compound & symmetry & case & theory & remark & result & lab value \\
\hline
1T-SnSe2 & - & (0001) biaxial strain, ε = +2.4% & PET-OMAD-S+D3(BJ) (machine-learned potential) & doubtful: it relaxed to a cell whose proportions differ from the given one's by over 8% & volume per atom 23.5 Å³ per atom & unstrained SnSe2 (P-3m1): volume = 25.64 Å³/atom (diffraction) \\
ScBN2 & R3m, #160 & - & PBE & - & min. optical phonon freq. at Γ (imag. as negative) 132.4 1/cm; average ε∞ 7.702; zero-frequency electronic refractive index (directional average) 2.775; birefringence Δn (ne − no) -0.071 & - \\
NaLiSe & F-43m, #216 & (001) biaxial strain, ε = -1.5% & LDA & - & mh* (harmonic average over directions) 0.648 m₀; energy difference ΔE with respect to the unstrained lattice 2.002 meV/atom; mean in-plane stress σ∥ (positive = tensile) -0.992 GPa & - \\
NaHSn2O5 & Cm, #8 & - & SCAN & doubtful: it includes the strain energy of another functional's geometry & formation enthalpy -1.57 eV/atom & - \\